| crystal | space group | system | method | remark | result | observed |
|---|---|---|---|---|---|---|
| LiScSnPbO<sub>6</sub> | No. 146 | - | GGA-PBEsol | - | elastic tensor component C<sub>44</sub> 58.79 GPa; maximum phonon frequency at Γ (simulation cell) 611.1 cm⁻¹; E<sub>mix</sub> (ref. LiScPb<sub>2</sub>O<sub>6</sub> and LiScSn<sub>2</sub>O<sub>6</sub>, both R3) 3.576 meV/atom; Poisson's ratio (Voigt–Reuss–Hill average) 0.282; polycrystalline longitudinal elastic wave velocity v<sub>l</sub> 5.527 km/s; polycrystalline transverse sound velocity 3.044 km/s | - |
| Na<sub>2</sub>ScInBr<sub>6</sub> | No. 146 | - | optPBE-vdW | - | computed band gap E<sub>g</sub> 2.37 eV | - |
| SnO<sub>2</sub> | No. 61 | +1.5% (001) biaxial strain | HSE | without LO-TO splitting | maximum zone-center phonon frequency (no LO-TO splitting) 733 cm⁻¹ | unstrained SnO2 (P42/mnm): highest zone-centre phonon 781 cm⁻¹ (Raman) |
| BaMnWO<sub>6</sub> | No. 149 | uniaxially strained by -1% along [11-20] | HSEsol | - | computed band gap E<sub>g</sub> 3.63 eV | - |
| TiIrBi | F-43m | - | WC | - | harmonic mean of the directional hole effective masses 0.361 mₑ; Hill-averaged shear modulus G<sub>H</sub> 47.81 GPa; Young's modulus E in the Hill approximation 129.7 GPa; elastic tensor component C<sub>11</sub> 217.9 GPa; elastic tensor component C<sub>12</sub> 117.3 GPa | - |
| CdCN<sub>2</sub> | No. 166 | +0.5% (0001) biaxial strain | GGA-PBEsol | - | cell volume per atom 13.1 A^3/atom | unstrained CdCN2 (R-3m): volume 13.10 Å³/atom (diffraction) |
| hexagonal-diamond Ge | - | -1.2% (11-20) biaxial strain | r²SCAN | - | lowest zone-center optical phonon frequency (negative if imaginary) 55.02 cm⁻¹ | - |
| BeMn3Te4 | Cm | - | HSEsol | - | computed band gap E<sub>g</sub> 2.64 eV | - |
| KRhSe<sub>2</sub> | No. 166 | - | TM | - | enthalpy of formation -0.75 eV atom⁻¹ | - |
| Nb<sub>6</sub>PtGa | No. 200 | - | PET-OMat-S (machine-learned potential) | without LO-TO splitting | maximum zone-center phonon frequency (no LO-TO splitting) 259 cm⁻¹ | - |
| AuCu<sub>4</sub>Ag | No. 216 | - | HSE | - | density of states N(E) averaged over approximately E<sub>F</sub> ± 0.2 eV 0.251 states/eV per atom; Hill-averaged shear modulus G<sub>H</sub> 40.42 GPa; Young's modulus E in the Hill approximation 108.9 GPa; elastic tensor component C<sub>11</sub> 156.4 GPa; elastic tensor component C<sub>12</sub> 99.34 GPa; elastic tensor component C<sub>44</sub> 51.01 GPa | - |
| Au<sub>2</sub>CrO<sub>2</sub> | No. 164 | +0.5% (0001) biaxial strain | r2SCAN+rVV10 | doubtful: the k-mesh, or the interpolation on it, may be too coarse | net magnetic moment μ 0.54 μB/atom | - |